Calculated properties

| Compound | Space group | Case | experimental value | Theory | Remark | Result |
|---|---|---|---|---|---|---|
| rhombohedral KPrO₂ | R-3m | - | - | PBEsol+SOC | - | N(E) within ~0.2 eV of EF 1.418 states/eV per atom; largest on-site spin moment 1.833 μB; largest orbital moment magnitude on any atom 1.304 μB |
| Na2ZnTiTe4 | I-4 | - | - | HSE06 | - | effective mass of electrons 0.64 m_0 |
| monoclinic Sb₂AsS₂ | C2/m | +4.5% (100) biaxial strain, out-of-plane dimension fixed | - | rVV10 | - | strain-induced change in total energy 26.21 meV/atom; half-trace of the in-plane stress tensor (compression negative) 3.226 GPa |
| 1T-NbSe₂ | - | - | NbSe2 (P-6m2): volume = 21.56 Å³/atom (diffraction) | LDA | - | atomic volume 20 Å³ per atom |
| hexagonal Ca₂In | P-62m | lattice fixed to that of Sr₂In | - | HSE12 | - | calculated bandgap 0.0 eV |
| monoclinic NaAl₂S₃I | Cm | - | - | mBJ | doubtful | mh* (harmonic average over directions) 0.859 m_0 |
| tetragonal TaTi₄W₅ | P4/mmm | - | - | LAK | - | calculated bandgap 0.0 eV |
| orthorhombic Mg₂SeS | Pmc2₁ | - | - | GW (G0W0@PBEsol) | - | calculated bandgap 4.5 eV |